Q: What does PET-MAD-S 1.6 (machine-learned potential) give for orthorhombic TiMoSi₂ [Pmc2₁] (remark: without LO-TO splitting)?
A: The ω_max(Γ) is 463 cm⁻¹.

Q: What does GW (G0W0@PBE) give for tetragonal Ba₂AlTaO₆ (barium aluminum tantalate) [P4/mmm]?
A: The theoretical minimum direct band gap is 2.842 eV.

Experimentally, unstrained LaInO3 (Pnma) has a volume of 13.97 Å³/atom (295 K, diffraction).
Q: What does MACE-MPA-0 (machine-learned potential) give for rhombohedral LaInO₃ (lanthanum indate) [R3̄c] (-2% uniaxial strain along [0001])?
A: The volume is 14.2 Å3/atom.

Task: estimate the PBE+D3(BJ) result for orthorhombic MgCdSn₂Se₄ [Cmmm] (+0.8% uniaxial strain along [001]).
Answer: mean density of states in a window of roughly ±0.2 eV centred on EF 0.144 states/eV per atom

Q: What does DFT (r2SCAN) give for hexagonal Cr₃Fe₃Ge₂ [P6̄m2]?
A: The mean density of states in a window of roughly ±0.2 eV centred on EF is 0.638 states/eV per atom, the spin polarization near the Fermi level is 14.23 % and the highest spin moment of any atom is 2.501 Bohr magnetons.

Q: What does DFT (PBEsol) give for GaAlN2 [Cm]?
A: The minimum distance from N to its nearest neighbors is 1.886 Å and the distance from nitrogen to the furthest atom in its first coordination sphere is 1.961 Å.

Task: estimate the DFT (PBE) result for orthorhombic Ni₂Ge (dinickel germanide) [Pnma] (+1% biaxial strain in the (100) plane).
Answer: volume 12.1 Å3/atom

Q: What does DFT (LDA) give for GeF2 [Pnma] (+3% uniaxial strain along [010])?
A: The electron effective mass is 1.03 mₑ.

When MgAl2O4 (Fd-3m) is measured, the formation enthalpy is -2300.3 kJ/mol (spinel, 298 K, assessed for consistency with phase equilibria).
Q: What does DFT (LDA) give for magnesium aluminum oxide spinel [Fd3̄m] (remark: doubtful: it includes the strain energy of another functional's geometry)?
A: The formation energy from the elements is -3.33 eV per atom.

Task: estimate the PBE0@PBE result for trigonal Cs₃Cl₂Br [P3̄m1].
Answer: theoretical minimum direct band gap 6.699 eV

Task: estimate the DFT (PBEsol) result for InAl3O6 [R32] (R3 order with 38% unlike pairs).
Answer: crystal density 5.081 g/cm³, avg. NN distance rNN 1.896 Å, lattice parameter a 4.964 Å and lattice parameter c 26.81 Å

Task: estimate the rev-vdW-DF2 result for SnPb3O4 [I4mm].
Answer: electron effective mass 0.32 mₑ

Q: What does r²SCAN+D3(BJ)-ATM give for Cs4BiTaCl12 [R-3m] (+0.5% biaxial strain in the (0001) plane)?
A: The volume is 32.3 Å3/atom.

Experimentally, SiO2 (amorphous) has an electron mass of 0.5 m_e (film, tunnelling effective mass, thermally grown thin oxide, Fowler-Nordheim tunnelling).
Q: What does SCAN give for cubic SiO₂ (silicon dioxide) [P2₁3]?
A: The electron effective mass is 0.53 mₑ.

Q: What does PBE+D3(BJ) give for monoclinic TiPtS₂Se₂ [C2/m]?
A: The mean distance between the titanium site and the 6 closest atoms is 2.480 Å.

Task: estimate the DFT (LDA) result for tetragonal CuCo₇ [P4/mmm].
Answer: mean density of states in a window of roughly ±0.2 eV centred on EF 1.227 states/eV per atom, spin polarization near the Fermi level -69.84 % and highest spin moment of any atom 1.592 Bohr magnetons

Task: estimate the DFT (PBE) result for trigonal TiW₃Al₂C₂ [P3̄m1] (P-3m1 order with 17% unlike pairs) (remark: doubtful: it includes the strain energy of another functional's geometry).
Answer: energy per atom referenced to the P3m1 atomic arrangement 0.340 meV/atom

Q: What does GLLB-SC give for rhombohedral MgHgSe₂ [R3m] (at 4.5 GPa)?
A: The electron effective mass is 0.09 mₑ.

Q: What does DFT (PBEsol) give for monoclinic Mn₂Ni₄ZnGe [C2/m] (-1.2% uniaxial strain along [001])?
A: The mean density of states in a window of roughly ±0.2 eV centred on EF is 0.464 states/eV per atom, the spin polarization near the Fermi level is 4.77 %, the highest spin moment of any atom is 3.203 Bohr magnetons, the strain energy is 0.572 meV/atom and the σ (uniaxial, tension positive) is -1.398 GPa.

As measured, unstrained GeBi2Te4 (R-3m) has a volume of 29.61 Å³/atom (diffraction).
Q: What does optB88-vdW give for rhombohedral GeBi₂Te₄ [R3m] (+1.5% biaxial strain in the (0001) plane)?
A: The volume is 35.2 Å3/atom.

Q: What does MACE-MPA-0 (machine-learned potential) give for monoclinic TiRu₃O₈ [P2/m]?
A: The formation energy from the elements is -1.61 eV per atom.

Task: estimate the DFT (PBE) result for monoclinic Ni₃PtSi₄ [Pm].
Answer: volume 13.0 Å3/atom

Task: estimate the DFT (PBEsol) result for tetragonal Pb₂BiVO₆ [P4/mmm] (at 2 GPa) (remark: not the ground state).
Answer: net magnetization 0.10 μB/atom

Q: What does DFT (r2SCAN) give for hexagonal Y₂SSe₂ [P6̄m2] (remark: doubtful: it includes the strain energy of another functional's geometry)?
A: The formation energy from the elements is -2.01 eV per atom.